First-principles data

[r²SCAN] Gd3O4 [C2/m]: D_calc = 8.09 g/cm³, decomposition energy (negative if stable) = 47 meV per atom, energy of cohesion = 6.84 eV per atom
[r²SCAN] BaFeSn [P-1] (remark: the magnetic order is undecided): net magnetic moment μ = 0.91 μB/atom
[r2SCAN+rVV10] trigonal SnGe2O5 [P-3, No. 147]: mean atomic volume = 12.5 Å³ per atom
[HSE] triclinic lithium niobium oxide (Li4NbO5) [P-1, No. 2]: mean atomic volume = 9.4 Å³ per atom
[GGA-PBEsol] rhombohedral AcFeNi2 intermetallic [R-3m, No. 166]: modulus of rigidity (G) = 39 GPa, Young's modulus E = 102 GPa
[r²SCAN] MgMn2B4 [Immm], (011) surface: surface energy γ = 2.35 J m⁻²
[r²SCAN] triclinic calcium titanium vanadium nitride (Ca3Ti2VN6) [P-1, No. 2]: net magnetic moment μ = 0.00 μB/atom
[r²SCAN] Al4GeC2 [Cmcm]: calculated Eg (direct) = 0.93 eV
[r²SCAN] orthorhombic calcium chloride(010) surface [Pnnm, No. 58]: surface energy γ = 0.32 J m⁻²
[r2SCAN+U] tetragonal lithium manganese oxide [P-4m2, No. 115]: bulk modulus K = 126 GPa; vs observed: LiMn2O4 (cubic spinel, Fd-3m): bulk modulus = 119 GPa (powder, 300 K, high-pressure synchrotron XRD)
[r²SCAN] Mn3TeS2 [Ibam]: D_calc = 4.28 g/cm³, energy of cohesion = 3.82 eV per atom
[r²SCAN] orthorhombic barium gold gallium sulfide (BaAu3GaS4) [C222_1, No. 20]: D_calc = 6.74 g/cm³, decomposition energy (negative if stable) = 54 meV per atom, energy of cohesion = 3.83 eV per atom
[r²SCAN] monoclinic strontium tantalum vanadium oxide (SrTaVO6) [P2_1/c, No. 14]: mean atomic volume = 14.2 Å³ per atom
[HSE] ZrO2 [Pa-3]: calculated Eg (direct) = 5.61 eV, calculated fundamental gap including spin–orbit effects = 4.89 eV; vs observed: ZrO2 (monoclinic, P21/c): smallest direct gap = 5.3 eV (electron energy loss spectroscopy); ZrO2 (phase not stated): band gap = 5.8 eV (indirect)
[the learned potential PET-MAD, at its own relaxed structure and not DFT's] monoclinic yttrium ruthenium oxide (Y4Ru2O11) [P2, No. 3]: MLIP-relaxed volume = 12.89 Å³ per atom, ML-potential energy of formation for structures optimised with the same potential = -2.568 eV per atom, MLIP energy above competing phases (MLIP-relaxed structures) = 174 meV per atom
[r²SCAN] Lu2RuO6 [Pbca]: mean atomic volume = 12.1 Å³ per atom
[r²SCAN] monoclinic ordered W0.5Mo1.5N3 [C2/m, No. 12]: D_calc = 8.56 g/cm³, decomposition energy (negative if stable) = 133 meV per atom, energy of cohesion = 5.76 eV per atom, total DOS at the Fermi energy = 0.03 per eV per atom
[GW (G0W0 from r2SCAN)] monoclinic Rb2PbSn intermetallic [C2/c, No. 15], start: r²SCAN: calculated E_gap = 1.44 eV
[r²SCAN] Ti2Cr2GaC3 [P63/mmc], (10-10) surface: surface energy γ = 2.03 J m⁻²
[r²SCAN] Al3MoO6 [R-3]: calculated E_gap = 1.81 eV
[r²SCAN] orthorhombic LaCmAu2 [Pmmn, No. 59]: max. atomic moment = 6.92 Bohr magnetons, μ0M = 0.00 T, absolute DOS spin polarization at EF = 0.00 %, ferromagnetic stabilization energy relative to the lowest competing magnetic order = -28 meV per magnetic atom
[r²SCAN] tetragonal V2CrNi intermetallic [P4_2/mmc, No. 131]: ΔHf = -0.09 eV per atom
[r2SCAN+rVV10] hexagonal nickel vanadium telluride (NiV6Te6) [P-62m, No. 189]: modulus of rigidity (G) = 44 GPa, Young's modulus E = 110 GPa
[r2SCAN+U] monoclinic lithium copper oxide (Li2Cu3O4) [C2/m, No. 12]: bulk modulus K = 130 GPa